Formula; Space group; System; Functional; Theoretical E_g [eV]; experiment
Cs₄RbAuO₂Se; #123; -; optB88-vdW; 1.10; -
delafossite CuGaO₂; #166; +3.38% shear, axes [11̄00] and [0001]; GW (G0W0@HSE06); 2.86; unstrained CuGaO2 (R-3m): band gap = 2.55 eV (powder, optical absorption)
MgZn₄SSe₄; #160; -; GW (G0W0@r²SCAN); 2.86; -
UGeS; I4/mmm; -; LDA+SOC; 0.00; -